DFT results

[r²SCAN+rVV10] monoclinic Ta2PtSe7 in C2/m, #12: average volume per atom = 22.4 Å3/atom
[r²SCAN] Li2Y14SnSi15 in Pmm2: average volume per atom = 21.8 Å3/atom
[r²SCAN] SiB2N3 in P-6: average volume per atom = 10.4 Å3/atom
[r²SCAN+rVV10] tetragonal LaDyO2Cl2 in P4mm, #99: average volume per atom = 17.9 Å3/atom
[r²SCAN+rVV10] skippenite (Bi2TeSe2) in R-3m, #166: average volume per atom = 30.9 Å3/atom; vs measured: volume = 29.43 Å³/atom (diffraction)
[HSE06] rhombohedral Mg2HfZrO6 in R3, #146: average volume per atom = 11.5 Å3/atom
[r²SCAN+rVV10] tetragonal Ta3Ir4Al2Sb3 in P4/mmm, #123: average volume per atom = 17.3 Å3/atom
[r²SCAN+U] Mg3GaV4P16O48 in P2: average volume per atom = 12.3 Å3/atom
[r²SCAN] triclinic Ca12Ga8Al3Si12AsN36 in P1, #1: average volume per atom = 12.0 Å3/atom
[r²SCAN] hexagonal NaTa7Sn2C6 in P-6m2, #187: average volume per atom = 13.8 Å3/atom
[r²SCAN] hexagonal Co3GeSi2 in P6/mmm, #191: average volume per atom = 12.6 Å3/atom
[r²SCAN] monoclinic SrPt4P6 in P21/c, #14: average volume per atom = 17.6 Å3/atom
[optB86b-vdW] trigonal LiBa4SbTe3 in P3m1, #156: average volume per atom = 38.8 Å3/atom
[r²SCAN+U] triclinic Sr39LaCu15CdO64 in P1, #1: average volume per atom = 14.2 Å3/atom
[r²SCAN] hexagonal YSiO3F in P-62c, #190: average volume per atom = 11.5 Å3/atom
[r²SCAN] hexagonal Ni3In2Sb in P-6m2, #187: average volume per atom = 17.1 Å3/atom